{"formula": "Li2MgH4 (lithium magnesium hydride)", "sg": "Pbam, orthorhombic", "xc": "r2SCAN", "mean atomic volume [Å³ per atom]": 9.4}
{"formula": "Li4TeO5", "sg": "I4/m, tetragonal", "observed": "Li4TeO5 (P-1): volume = 9.12 Å³/atom (diffraction)", "xc": "HSE06", "mean atomic volume [Å³ per atom]": 9.4}
{"formula": "NpS2 (neptunium sulfide)", "sg": "Fm-3m, cubic", "xc": "r2SCAN", "mean atomic volume [Å³ per atom]": 22.8}
{"formula": "full-Heusler Pd2MnSn", "observed": "volume = 16.25 Å³/atom (diffraction)", "xc": "r2SCAN", "mean atomic volume [Å³ per atom]": 16.3}
{"formula": "Ba2Sb (barium antimonide)", "sg": "I4/mmm, tetragonal", "xc": "r2SCAN+rVV10", "mean atomic volume [Å³ per atom]": 42.6}
{"formula": "PbPdF6", "sg": "R-3m", "xc": "r2SCAN+rVV10", "mean atomic volume [Å³ per atom]": 13.1}
{"formula": "Mg3Pt3Ge2Sb", "sg": "Imm2, orthorhombic", "xc": "r2SCAN", "mean atomic volume [Å³ per atom]": 19.2}
{"formula": "Na2TlBO3", "sg": "Pmmn, orthorhombic", "xc": "r2SCAN", "mean atomic volume [Å³ per atom]": 13.5}
{"formula": "Rb5K7Se6", "sg": "Amm2", "xc": "r2SCAN+rVV10", "mean atomic volume [Å³ per atom]": 35.6}
{"formula": "pyroxene CaZnGe2O6", "observed": "volume = 12.01 Å³/atom (298 K, diffraction)", "xc": "HSE06", "mean atomic volume [Å³ per atom]": 12.1}
{"formula": "intermetallic LiMg2Au", "sg": "Fm-3m, cubic", "xc": "r2SCAN", "mean atomic volume [Å³ per atom]": 17.4}
{"formula": "MnP-type RhSb", "observed": "volume = 18.26 Å³/atom (diffraction)", "xc": "r2SCAN+rVV10", "mean atomic volume [Å³ per atom]": 18.4}
{"formula": "RbAgO", "sg": "I4/mmm", "observed": "volume = 23.74 Å³/atom (diffraction)", "xc": "r2SCAN+rVV10", "mean atomic volume [Å³ per atom]": 23.7}
{"formula": "Li7NTe2", "sg": "Fd-3m, cubic", "xc": "HSE06", "mean atomic volume [Å³ per atom]": 18.5}
{"formula": "ZnAu2Br3Cl", "sg": "Ima2, orthorhombic", "xc": "r2SCAN+rVV10", "mean atomic volume [Å³ per atom]": 27.6}
{"formula": "LaAgSiS4", "sg": "Ama2, orthorhombic", "xc": "r2SCAN+rVV10", "mean atomic volume [Å³ per atom]": 22.2}
{"formula": "RbInBr2 (rubidium indium bromide)", "sg": "P4/nmm, tetragonal", "xc": "r2SCAN+rVV10", "mean atomic volume [Å³ per atom]": 36.7}
{"formula": "intermetallic Pa3Tc3Ga8", "sg": "Immm, orthorhombic", "xc": "r2SCAN", "mean atomic volume [Å³ per atom]": 18.1}
{"formula": "intermetallic RbAu4In2", "sg": "I4/mcm, tetragonal", "observed": "volume = 23.06 Å³/atom (293 K, diffraction)", "xc": "r2SCAN+rVV10", "mean atomic volume [Å³ per atom]": 23.1}
{"formula": "Sr(SCN)2", "sg": "C2/m, monoclinic", "observed": "Sr(SCN)2 (C2/c): volume = 19.12 Å³/atom (diffraction)", "xc": "r2SCAN", "mean atomic volume [Å³ per atom]": 20.1}
{"formula": "intermetallic Pr2CuTl", "sg": "Fm-3m, cubic", "xc": "r2SCAN", "mean atomic volume [Å³ per atom]": 27.3}
{"formula": "Cs3LaI4Br2", "sg": "P21/c", "xc": "r2SCAN+rVV10", "mean atomic volume [Å³ per atom]": 50.0}
{"formula": "Cs2BeSiS4", "sg": "C2, monoclinic", "xc": "r2SCAN+rVV10", "mean atomic volume [Å³ per atom]": 27.9}
{"formula": "K6PdTe2 (potassium palladium telluride)", "sg": "P-62m, hexagonal", "xc": "r2SCAN", "mean atomic volume [Å³ per atom]": 38.8}
{"formula": "tetragonal scheelite BiVO4", "sg": "I41/a", "observed": "BiVO4 (Pbcn): volume = 13.51 Å³/atom (diffraction)", "xc": "r2SCAN+D3", "mean atomic volume [Å³ per atom]": 12.6}
{"formula": "intermetallic TiPtCu", "sg": "I4mm, tetragonal", "xc": "r2SCAN", "mean atomic volume [Å³ per atom]": 14.4}
{"formula": "intermetallic CaSn", "sg": "Cmcm, orthorhombic", "xc": "r2SCAN", "mean atomic volume [Å³ per atom]": 30.3}
{"formula": "O3-type NaCrS2", "observed": "volume = 17.77 Å³/atom (300 K, diffraction)", "xc": "r2SCAN", "mean atomic volume [Å³ per atom]": 17.9}
{"formula": "β′-CuZn", "observed": "volume = 12.77 Å³/atom (diffraction)", "xc": "r2SCAN+rVV10", "mean atomic volume [Å³ per atom]": 12.3}
{"formula": "RbB2F7", "sg": "Imm2", "xc": "r2SCAN+rVV10", "mean atomic volume [Å³ per atom]": 16.1}
{"formula": "NaLiTa2O4 (sodium lithium tantalum oxide)", "sg": "R3m, rhombohedral", "xc": "r2SCAN", "mean atomic volume [Å³ per atom]": 10.2}
{"formula": "LiCrS2 (lithium chromium sulfide)", "sg": "R3m, rhombohedral", "observed": "LiCrS2 (P-3m1): volume = 15.57 Å³/atom (diffraction)", "xc": "r2SCAN", "mean atomic volume [Å³ per atom]": 16.3}